When WZ InP (sheared by +0.75% between the [0001] and [1$\bar{1}$00] axes) is calculated with DFT (r2SCAN), the hole mass (harmonic mean over directions) is 0.206 m_e, the energy relative to the unstrained cell is 0.129 meV/atom and the shear stress is 0.213 GPa. Experiment gives InP (P63mc) a hole mass of 0.25 m_e (nanostructure, in the basal plane, magneto-photoluminescence up to 29 T). When orthorhombic NbWPtCu (Pmm2, No. 25) is calculated with HSEsol, the density of states within about 0.2 eV of the Fermi level is 0.520 states/eV per atom and the mean Fermi velocity is 5.015 10⁵ m/s. When monoclinic AuAg$_{2}$S$_{2}$ (C2/m, No. 12) is calculated with DFT-LDA, the density of states within about 0.2 eV of the Fermi level is 0.147 states/eV per atom. We ran DFT (PBEsol) on tetragonal Nb$_{2}$Ga (I4/mmm, No. 139) (at the lattice parameters of Nb$_{2}$Sn) (remark: doubtful: differences from other cells or methods may come from unequal k-meshes, smearings or other settings) and found that its elastic constant C44 is 40.73 GPa. When LaMnO3 (Pnma) is calculated with DFT (PBEsol), the volume is 11.7 Å³ per atom. In the lab, it shows a volume of 12.24 Å³/atom (298 K, diffraction). When tetragonal Ba$_{2}$Nb$_{5}$O$_{9}$ (P4/mmm, No. 123) ((001) in-plane biaxial strain of +3%, no out-of-plane cell relaxation) is calculated with hybrid DFT (HSE06), the calculated band gap is 0.00 eV. When tetragonal Pb$_{3}$CdSe$_{4}$ (P4/mmm, No. 123) (biaxially strained by +1% in the (100) plane) is calculated with DFT (PBEsol), the energy relative to the unstrained cell is 1.530 meV/atom and the mean in-plane stress, positive in tension is 0.954 GPa. When monoclinic ordered WTe$_{1.75}$S$_{0.25}$ (Pm, No. 6) is calculated with rVV10, the density of states within about 0.4 eV of the Fermi level is 0.294 states/eV per atom. When trigonal CdTe (P$\bar{3}$m1, No. 164) is calculated with rev-vdW-DF2, the volume is 33.7 Å³ per atom. Measurements on CdTe (F-43m) find a volume of 34.01 Å³/atom (diffraction). We ran DFT (PBEsol) on orthorhombic ordered Ge$_{0.5}$Si$_{0.5}$O$_{2}$ (Fdd2, No. 43) (uniaxial strain ε = +1.5% along [001]) and found that its calculated band gap is 4.34 eV. When Ga4TiO8 (C2/m) (at 2 GPa) is calculated with DFT (r2SCAN), the volume is 11.1 Å³ per atom. When Si3Ge5O16 (P1) (at 6 GPa) is calculated with vdW-DF2 (remark: doubtful), the hole mass (harmonic mean over directions) is 4.032 m_e. We ran DD-PBE0 on triclinic C$_{14}$H$_{12}$Ag$_{2}$F$_{6}$N$_{4}$O$_{4}$ (P$\bar{1}$, No. 2) and found that its calculated smallest direct gap is 6.162 eV. When Ga2Te5 (Cmc21) (+0.8% uniaxial strain along [100]) is calculated with r2SCANh, the calculated band gap is 1.35 eV. In the lab, Ga2Te5 (I4/m) shows a smallest direct gap of 1.36 eV (film, optical absorption corrected for scattering). When tetragonal ordered Sn$_{0.5}$Ge$_{0.5}$O$_{2}$ (I4$_{1}$/amd, No. 141) is calculated with DFT (PBEsol), the bulk modulus is 189 GPa. When monoclinic Na$_{2}$Li$_{2}$MoO$_{4}$ (C2/m, No. 12) is calculated with HISS, the magnetic moment is 0.22 μB per atom. We ran rVV10 on monoclinic PbRuO$_{3}$ (P2$_{1}$/m, No. 11) (under an applied pressure of 6 GPa) and found that its volume is 12.9 Å³ per atom. We ran DFT (PBEsol) on cubic CaO (Pm$\bar{3}$m, No. 221) (under an applied pressure of 2 GPa) and found that its electron effective mass is 0.57 electron masses. In experiments on CaO (phase not stated) at ambient pressure, the electron mass is 0.5 m_e (700 K, Hall mobility). We ran r2SCANh on tetragonal NaCu$_{2}$VS$_{4}$ (P$\bar{4}$2m, No. 111) (uniaxial strain ε = +2.4% along [110]) and found that its calculated smallest direct gap is 2.001 eV. When SrCl2 (P-3m1) is calculated with DFT-LDA, the volume is 29.0 Å³ per atom. As measured, SrCl2 (Fm-3m) has a volume of 28.30 Å³/atom (diffraction). We ran PET-OMat-S+D3(BJ) (machine-learned potential) on monoclinic CuBi$_{2}$S$_{3}$F (P2$_{1}$/m, No. 11) (uniaxial strain ε = +1% along [010]) and found that its volume is 19.6 Å³ per atom. We ran r2SCAN+rVV10 on monoclinic NbSn$_{2}$S$_{2}$Se$_{4}$ (C2/m, No. 12) and found that its mean distance from the Nb site to its 6 nearest neighbours is 2.616 Å. We ran mBEEF on tetragonal V$_{2}$PdCu (P4/mmm, No. 123) (sheared by +3% between the [001] and [110] axes) and found that its density of states within about 0.2 eV of the Fermi level is 0.806 states/eV per atom, its mean Fermi velocity is 3.361 10⁵ m/s, its energy relative to the unstrained cell is 4.516 meV/atom and its shear stress is 3.701 GPa. When monoclinic TiNbPd$_{4}$ (C2/m, No. 12) is calculated with MACE-MPA-0 (machine-learned potential), the lowest optical phonon at the zone centre (negative if imaginary) is 76.24 cm⁻¹.